Computed values

Crystal, Space group, System, Theory, Volume [Å^3/atom], measured
tantalum tungsten titanium carbide (Ta2WTiC4), Cmmm, -, optB88-vdW, 11, -
Ru-Pd-Ga-Al compound RuPdGaAl, F-43m, -, HSE03, 14, -
hafnium selenide (HfSe), P-6m2, -, r2SCAN, 19, -
ClLaSe, Pmmn, -, r2SCAN+D3(BJ), 29, -
BaLaNO, R3m, under biaxial strain of +1% in the (10-10) plane, HSE06, 20, -
Ba-Sr-Zn compound Ba2SrZn2, P-3m1, -, HISS+SOC, 40, -
hafnium cobalt vanadium germanide (HfCoV2Ge2), I4mm, -, HSE06, 15, -
lanthanum silver cadmium antimonide (LaAgCdSb2), P3m1, -, rev-vdW-DF2, 28, -
K2ZrF6, P-31m, -, HSE06, 19, K2ZrF6 (Cmcm): volume = 14.46 Å³/atom (diffraction)
BrClH2K4, P2/m, under biaxial strain of -3% in the (001) plane, PBEsol+D3, 26, -
Mg-La-Cu-Ag compound Mg6La4CuAg, Fmm2, -, HSE06, 27, -
Ti-Au compound Ti3Au, Cmcm, -, HSE06, 17, Ti3Au (Pm-3m): volume = 17.83 Å³/atom (diffraction)